According to HSE06, MnGaO₃ (space group P1̄) has a calculated energy band gap of 3.2 eV. At the HSE06 level, EuBi₁₀HfGe₁₂Te₃₆ (space group C2) shows a calculated energy band gap of 1.1 eV. According to DD-r2SCANH with spin-orbit coupling, Sr₄Cu(AsO₄)₃ (space group I4̄2d) has a calculated energy band gap of 5.0 eV. In the lab, CuIn5S8 (alloy, Fd-3m) shows a band gap of 1.35 eV (0 K, intrinsic resistivity and Hall effect). According to r²SCAN, spinel CuIn₅S₈ has a calculated energy band gap of 0.4 eV. At the r2SCANh level, Ag₁₆BiAl₇B₈Se₃₂ (space group P4̄) shows a calculated energy band gap of 2.0 eV. At the HSE06 level, Ca₁₂Mg₆Sb₄As₂S₉ (space group C2/m) shows a calculated energy band gap of 1.7 eV. According to HSE06, MgSc₂O₄ (space group R3m) has a calculated energy band gap of 5.9 eV. When GeTe2 (amorphous) is measured, the optical gap is 0.85 eV (film, as-deposited, 100 nm thick, Tauc plot). At the HSE06 level, GeTe₂ (space group P3̄m1) shows a calculated energy band gap of 0.0 eV. According to r²SCAN, Sc₂ZrNi₂CuSn₃ (space group Imm2) has a calculated energy band gap of 0.0 eV. According to HSE06, Zr8W16O63Se (space group R3) has a calculated energy band gap of 3.5 eV. According to HSE06, CsSi₉P₃ (space group Pmmn) has a calculated energy band gap of 0.9 eV. According to HSE06, GaAlTe₃ (space group Cm) has a calculated energy band gap of 1.1 eV. According to r2SCAN+rVV10, Ba2Nd2Cd2H (space group P-4m2) (remark: 4f levels left out) has a calculated energy band gap of 0.0 eV. According to HSE06, CaBiZnO₂(AsO₄) (space group Pnma) has a calculated energy band gap of 4.6 eV. When Mo2GaC (P63/mmc) is measured, the band gap is 0 eV (MAX phase, a metal, no gap). At the r²SCAN level, Mo₂GaC MAX phase shows a calculated energy band gap of 0.0 eV. At the HSE06 level, Sr₁₁GdBi₁₁Cu₁₂MgS₃₆ (space group Pm) shows a calculated energy band gap of 2.2 eV. In experiments on TiO2 (phase not stated), the band gap is 3.0 eV (bulk). According to r²SCAN, TiO2 (space group Cmcm) has a calculated energy band gap of 3.5 eV. At the r²SCAN level, W₇Re₂ (space group I4/mmm) shows a calculated energy band gap of 0.0 eV. At the HSE06 level, CuHg₂BS₄ (space group I4̄) shows a calculated energy band gap of 1.2 eV. At the r2SCAN+rVV10 level, Na7Cu2Ag2TlAs4 (space group P1) shows a calculated energy band gap of 0.7 eV. At the HSE06 level, K₂Pt₂Te (space group Fmmm) shows a calculated energy band gap of 0.0 eV. At the r²SCAN level, AcTiO3 (space group I4/mcm) (no spin) shows a calculated energy band gap of 0.0 eV. According to HSE06, In₇As₅Te₃ (space group R3m) has a calculated energy band gap of 0.8 eV. According to HSE06, CaFe2O4-type NaCrTiO₄ has a calculated energy band gap of 3.2 eV.